Computed values

PET-OMAD-S (machine-learned potential) predicts that Sc6Ir5Pt [Cmmm] has a formation energy of -1.03 eV per atom.
SOGGA11 gives SrRh2Zn2 [I4/mmm] an electronic density of states near the Fermi level (within about 0.4 eV) of 0.602 states/eV per atom.
r2SCAN meta-GGA gives the (10-11) surface of Ba3Sr2In4 [P-3m1] (4.6 Å film) a work function φ of 2.61 eV.
GW (G0W0@r²SCAN) predicts that zinc incorporated on the molybdenum sublattice in molybdenum trioxide-II [P2_1/m] (25% Zn) has a calculated largest eigenvalue gap in the neighborhood of the Fermi level of 1.131 eV and a calculated energy of the lowest unoccupied state relative to the highest occupied state of 1.104 eV. In experiments on undoped MoO3 (orthorhombic alpha-MoO3, Pnma), the band gap is 3.2 eV.
SCAN+rVV10 gives the (0001) facet of NbMo6 [R-3m] (12.7 Å film) (remark: doubtful: it includes the strain energy of another functional's geometry) a surface energy per unit area of 3.70 J m-2.
r²SCAN+SOC predicts that a neutral gold-on-tin antisite in AgAuSn [F-43m] (24-atom cell) has an electronic density of states near the Fermi level (within about 0.4 eV) of 0.370 states/eV per atom.
DFT (PBEsol) predicts that a (101)-oriented film of BaPt4Al4 (about 8 Å thick (on the ordered crystal's own axes), with Ga for the outermost Al) has an avg. NN distance rNN of 2.516 Å, a thickness between the outermost atoms of 7.140 Å and a nearest-neighbour distance from a substitution site to the rest of the slab of 2.464 Å.
r²SCAN+SOC predicts that ZrW4Mo5 [P4/mmm] has an electronic density of states near the Fermi level (within about 0.2 eV) of 0.502 states/eV per atom.
r2SCAN meta-GGA gives the (100) facet of Ag2S3 [Fdd2] (6.0 Å film) a surface energy per unit area of 0.42 J m-2.
DFT-LDA predicts that an atomically thin sheet of Mn2Ga2Se5 (remark: not the ground state) has a work function φ of 4.13 eV.
HSE06 hybrid DFT predicts that phosphorus incorporated on the selenium sublattice (site 4 of 8) in a sheet of ordered Hf0.6Zr0.4S0.4Se1.6 (6.25% P) (remark: doubtful: the k-mesh, or the interpolation on it, may be too coarse) has a work function φ of 6.19 eV.
r2SCAN meta-GGA predicts that silver incorporated on the rhodium sublattice in Y3RhSi3 [P-1] (1 in 4) has a cell parameter a of 4.242 Å, a lattice parameter b of 5.696 Å, a cell parameter along the c axis of 12.93 Å, an avg. dopant–NN distance (4 neighbors) of 2.615 Å and a ΔV/V (per-atom volumes) of 0.862 %.
PET-OMat-S (machine-learned potential) predicts that Ta4Co3Ru5Al4 [P-43m] has a transverse wave speed cT in a polycrystalline solid of 2.938 km/s and a Debye temperature from elastic wave velocities of 403.0 K.
r²SCAN+D3(BJ)+SOC gives the (101) facet of Cs2SCl4Br2 [I4/mmm] (11.9 Å film) an IP of 6.27 eV.
GAM predicts that the (100) facet of MgCu2SiSe4 [I-42m] (14.2 Å film) has a CBM depth below vacuum of 4.61 eV.
BLYP predicts that the (010) facet of Ca2Pd2Bi [C2/c] (11.3 Å film) has a work function φ of 3.27 eV.
rigid-ion Morse (force field) predicts that barium zincate [Cmcm] has a volume per atom of 15.5 Å³/atom. In the lab, BaZnO2 (P3121) shows a volume of 17.00 Å³/atom (diffraction).
v2-sregTM predicts that Nb substituting for Ta in Ta2Pt [I4/mcm] (1 in 16) has an electronic density of states near the Fermi level (within about 0.4 eV) of 0.753 states/eV per atom.
r2SCAN meta-GGA gives a neutral gallium-on-scandium antisite (site 1 of 2) in Sc2In3GaN6 [P3m1] (36-atom cell, from the pure elements) an E_form of 4.30 eV.
DFT (PBEsol) predicts that a neutral vacancy on the oxygen sublattice in strontium gallium tantalate [Fm-3m] (40-atom cell, from the pure elements) has an E_form of 5.39 eV.
HSE06 hybrid DFT gives the (010) facet of magnesium orthogermanate [Pbam] (13.5 Å film) a CBM depth below vacuum of 2.43 eV.
BEEF-vdW predicts that Pd2AuCu9 [P4/mmm] has an electronic density of states near the Fermi level (within about 0.4 eV) of 0.283 states/eV per atom.
r2SCAN meta-GGA predicts that MgPtIn4 [I4/mcm] has an electronic density of states near the Fermi level (within about 0.4 eV) of 0.363 states/eV per atom.
r2SCAN meta-GGA predicts that the (001) facet of WVO4 [P-42_1m] (11.1 Å film) has a work function φ of 5.05 eV.